Computed values

Crystal & Space group & Theory & Remark & Highest-frequency Γ mode without LO–TO splitting [cm⁻¹] & experiment \\
\hline
KNb₃O₈ & Cmcm, #63 & LDA & without LO-TO splitting & 991 & - \\
Na2Ti3O7 & P21/m & r²SCANh & without LO-TO splitting & 930 & - \\
B1 KBr & - & AM05 & without LO-TO splitting & 98 & KBr (Fm-3m): highest zone-centre phonon 115 cm⁻¹ (film, far-infrared transmission) \\
TbPO₄ & I4₁/amd, #141 & HSE06 & without LO-TO splitting & 1071 & highest zone-centre phonon 1048 cm⁻¹ (295 K, micro-Raman) \\
rock-salt PbSe & Fm-3m & revTPSS & without LO-TO splitting & 54 & zone-centre TO phonon 44 cm⁻¹ (NaCl type, 77 K) \\
CdCl2 & R-3m & SCAN & without LO-TO splitting & 226 & - \\
rocksalt RbF & - & vdW-DF-cx & without LO-TO splitting & 150 & highest zone-centre phonon 156 cm⁻¹ (far-infrared reflection) \\
schafarzikite (FeSb₂O₄) & - & PBE+U & without LO-TO splitting & 684 & highest zone-centre phonon 709 cm⁻¹ (polarised Raman) \\
t-Na₃PS₄ & - & r²SCAN+D4 & without LO-TO splitting & 562 & highest zone-centre phonon 570 cm⁻¹ (powder, 100 K, Raman) \\
BiTeI & P3m1, #156 & HSEsol & without LO-TO splitting & 156 & highest zone-centre phonon 150 cm⁻¹ (trigonal layered ambient-pressure phase, single crystal, polarised Raman spectroscopy) \\
V₂GeC & P6₃/mmc, #194 & optB88-vdW & without LO-TO splitting & 664 & - \\
K₄Nb₆O₁₇ & Pna2₁, #33 & PET-OMat, harmonic, on a structure that the potential relaxed and DFT didn't & without LO-TO splitting & 885 & - \\